Computed values

Q: What does r²SCAN give for Ba₄Ca₂Bi₃ [I4/mmm]?
A: The maximum local magnetic moment is 0.08 Bohr magnetons, the saturation magnetic polarisation Js is 0.01 T and the modulus of the electron spin polarization P(EF) is 0.0 %.

Q: What does r²SCAN+U give for KLi₂MnF₆ [P-3] (remark: the magnetic order is undecided)?
A: The maximum local magnetic moment is 4.31 Bohr magnetons, the saturation magnetic polarisation Js is 0.41 T and the energy gain of the FM state over the most stable alternative spin configuration is 0.0 meV per magnetic atom.

Q: What does r²SCAN give for Fe2S3 [Cc]?
A: The maximum local magnetic moment is 3.35 Bohr magnetons, the saturation magnetic polarisation Js is 0.00 T and the energy gain of the FM state over the most stable alternative spin configuration is -555 meV per magnetic atom.

Q: What does PBE give for LaFe₂Co₂ [I4/mmm]?
A: The maximum local magnetic moment is 2.52 Bohr magnetons, the saturation magnetic polarisation Js is 1.06 T, the modulus of the electron spin polarization P(EF) is 20 % and the energy gain of the FM state over the most stable alternative spin configuration is 38 meV per magnetic atom.

Q: What does r²SCAN+rVV10 give for HgReCl₆ [P-31c]?
A: The maximum local magnetic moment is 1.75 Bohr magnetons, the saturation magnetic polarisation Js is 0.00 T and the energy gain of the FM state over the most stable alternative spin configuration is -42 meV per magnetic atom.

Task: estimate the r²SCAN result for Tl₄Ca₃Mn₂S₇ [P3m1].
Answer: maximum local magnetic moment 4.06 Bohr magnetons, saturation magnetic polarisation Js 0.00 T and energy gain of the FM state over the most stable alternative spin configuration -231 meV per magnetic atom

Q: What does PBE give for MnFe₃Co₄ [Im-3m]?
A: The maximum local magnetic moment is 3.02 Bohr magnetons, the saturation magnetic polarisation Js is 2.30 T, the modulus of the electron spin polarization P(EF) is 12 % and the energy gain of the FM state over the most stable alternative spin configuration is 119 meV per magnetic atom.

Task: estimate the r²SCAN result for U₄Ru₇As₆ [Im-3m].
Answer: maximum local magnetic moment 1.93 Bohr magnetons, saturation magnetic polarisation Js 0.00 T, modulus of the electron spin polarization P(EF) 0.0 % and energy gain of the FM state over the most stable alternative spin configuration -6 meV per magnetic atom

Q: What does r²SCAN give for FeCN₂ (iron(II) carbodiimide) [P6₃/mmc]?
A: The maximum local magnetic moment is 3.36 Bohr magnetons and the saturation magnetic polarisation Js is 0.00 T.

Task: estimate the r²SCAN result for Heusler Co₂FeSn.
Answer: maximum local magnetic moment 3.19 Bohr magnetons, saturation magnetic polarisation Js 1.32 T, modulus of the electron spin polarization P(EF) 100 % and energy gain of the FM state over the most stable alternative spin configuration 152 meV per magnetic atom
In experiments on Co2FeSn (Fm-3m), the saturation moment per atom is 1.295 μB (film, 5 K, magnetometry).

Q: What does r²SCAN+U give for NaNiF3 [Cmcm]?
A: The maximum local magnetic moment is 1.74 Bohr magnetons, the saturation magnetic polarisation Js is 0.00 T and the energy gain of the FM state over the most stable alternative spin configuration is -8 meV per magnetic atom.
Experimentally, NaNiF3 (orthorhombic, Pnma) has an ordered moment of 2 μB (for Ni, 4.2 K). Experimentally, NaNiF3 (phase not stated) has a saturation moment per atom of 0.0118 μB (in a saturating field, 77 K, weak ferromagnetic moment of canted antiferromagnet).

Task: estimate the r²SCAN+rVV10 result for KTiBr₃ [Pnma].
Answer: maximum local magnetic moment 1.47 Bohr magnetons, saturation magnetic polarisation Js 0.00 T and energy gain of the FM state over the most stable alternative spin configuration -136 meV per magnetic atom

Q: What does PBE give for MnSCl [Pmmn]?
A: The maximum local magnetic moment is 3.28 Bohr magnetons, the saturation magnetic polarisation Js is 0.00 T, the modulus of the electron spin polarization P(EF) is 0.0 % and the energy gain of the FM state over the most stable alternative spin configuration is -76 meV per magnetic atom.

Q: What does PBE give for LaScSi [I4/mmm]?
A: The maximum local magnetic moment is 0.16 Bohr magnetons, the saturation magnetic polarisation Js is 0.00 T, the modulus of the electron spin polarization P(EF) is 0.0 % and the energy gain of the FM state over the most stable alternative spin configuration is -1 meV per magnetic atom.

Task: estimate the r²SCAN result for RbTiBr₃ [P6₃/mmc].
Answer: maximum local magnetic moment 1.47 Bohr magnetons, saturation magnetic polarisation Js 0.00 T and energy gain of the FM state over the most stable alternative spin configuration -94 meV per magnetic atom

Q: What does PBE give for UScAl₄ [F-43m]?
A: The maximum local magnetic moment is 2.32 Bohr magnetons, the saturation magnetic polarisation Js is 0.00 T, the modulus of the electron spin polarization P(EF) is 0.0 % and the energy gain of the FM state over the most stable alternative spin configuration is -13 meV per magnetic atom.

Q: What does r²SCAN give for KLi2GdN2 [P-3m1]?
A: The maximum local magnetic moment is 6.92 Bohr magnetons, the saturation magnetic polarisation Js is 0.96 T and the energy gain of the FM state over the most stable alternative spin configuration is 0.0 meV per magnetic atom.

Q: What does r²SCAN+U+rVV10 give for CrF3 [R-3c]?
A: The maximum local magnetic moment is 2.39 Bohr magnetons, the saturation magnetic polarisation Js is 0.00 T and the energy gain of the FM state over the most stable alternative spin configuration is -4 meV per magnetic atom.
Experiment gives it an ordered moment of 3 μB (rhombohedral VF3 type, for Cr, neutron diffraction).

Task: estimate the HSEsol result for Cu3BSe4 [I-42m].
Answer: maximum local magnetic moment 0.10 Bohr magnetons and saturation magnetic polarisation Js 0.05 T

Task: estimate the r²SCAN result for LiCuMnS₂ [Fdd2].
Answer: maximum local magnetic moment 4.05 Bohr magnetons, saturation magnetic polarisation Js 0.00 T and energy gain of the FM state over the most stable alternative spin configuration -123.6 meV per magnetic atom

Q: What does r²SCAN give for Cu₃Ni₂O₅ [P1]?
A: The maximum local magnetic moment is 1.54 Bohr magnetons, the saturation magnetic polarisation Js is 0.00 T and the energy gain of the FM state over the most stable alternative spin configuration is -27.3 meV per magnetic atom.

Q: What does r²SCAN+U give for MnFeF₅ [P321]?
A: The maximum local magnetic moment is 4.06 Bohr magnetons, the saturation magnetic polarisation Js is 0.00 T and the energy gain of the FM state over the most stable alternative spin configuration is -95 meV per magnetic atom.

Q: What does r²SCAN give for Ba₂PbIrO₆ [C2/m]?
A: The maximum local magnetic moment is 1.16 Bohr magnetons, the saturation magnetic polarisation Js is 0.00 T and the energy gain of the FM state over the most stable alternative spin configuration is -39 meV per magnetic atom.

Q: What does r²SCAN give for BaMn2Sb2 [I4/mmm]?
A: The maximum local magnetic moment is 4.15 Bohr magnetons, the saturation magnetic polarisation Js is 0.00 T and the energy gain of the FM state over the most stable alternative spin configuration is -307 meV per magnetic atom.
When BaMn2Sb2 (I4/mmm) is measured, the ordered moment is 3.83 μB (for Mn, at 6 K, by neutron diffraction, on a single crystal).

Q: What does r²SCAN give for MnSiN₂ (manganese silicon nitride) [I-42d]?
A: The maximum local magnetic moment is 3.79 Bohr magnetons, the saturation magnetic polarisation Js is 0.00 T and the energy gain of the FM state over the most stable alternative spin configuration is -351 meV per magnetic atom.

Task: estimate the r²SCAN result for Fe₂Al₅ [C2/m].
Answer: maximum local magnetic moment 1.48 Bohr magnetons, saturation magnetic polarisation Js 0.00 T, modulus of the electron spin polarization P(EF) 0.0 % and energy gain of the FM state over the most stable alternative spin configuration -47 meV per magnetic atom

Q: What does r²SCAN give for Ti₂TaNb [Cmmm]?
A: The maximum local magnetic moment is 0.78 Bohr magnetons, the saturation magnetic polarisation Js is 0.35 T, the modulus of the electron spin polarization P(EF) is 24 % and the energy gain of the FM state over the most stable alternative spin configuration is 9 meV per magnetic atom.

Q: What does r²SCAN give for K₂MnVF₆ [Fm-3m]?
A: The maximum local magnetic moment is 4.19 Bohr magnetons, the saturation magnetic polarisation Js is 0.16 T and the energy gain of the FM state over the most stable alternative spin configuration is -13 meV per magnetic atom.

Task: estimate the PBE result for Ba2MgReO6 [Fm-3m].
Answer: maximum local magnetic moment 0.42 Bohr magnetons, saturation magnetic polarisation Js 0.08 T, modulus of the electron spin polarization P(EF) 81 % and energy gain of the FM state over the most stable alternative spin configuration 3 meV per magnetic atom
As measured, it has a saturation moment per atom of 0.0307 μB (2 K, magnetometry at 7 T along the easy [110] axis).

Q: What does r²SCAN give for ScZr8Cd [P21/m]?
A: The maximum local magnetic moment is 0.26 Bohr magnetons, the saturation magnetic polarisation Js is 0.05 T, the modulus of the electron spin polarization P(EF) is 21 % and the energy gain of the FM state over the most stable alternative spin configuration is 1 meV per magnetic atom.

Q: What does r²SCAN give for NaMn₄AsSe₃ [Pmm2]?
A: The maximum local magnetic moment is 4.03 Bohr magnetons, the saturation magnetic polarisation Js is 0.00 T and the energy gain of the FM state over the most stable alternative spin configuration is -429 meV per magnetic atom.

Q: What does r²SCAN+U give for Li₂Mn₃F₁₂ [P312] (remark: the magnetic order is undecided)?
A: The maximum local magnetic moment is 4.11 Bohr magnetons, the saturation magnetic polarisation Js is 0.70 T and the energy gain of the FM state over the most stable alternative spin configuration is 0.0 meV per magnetic atom.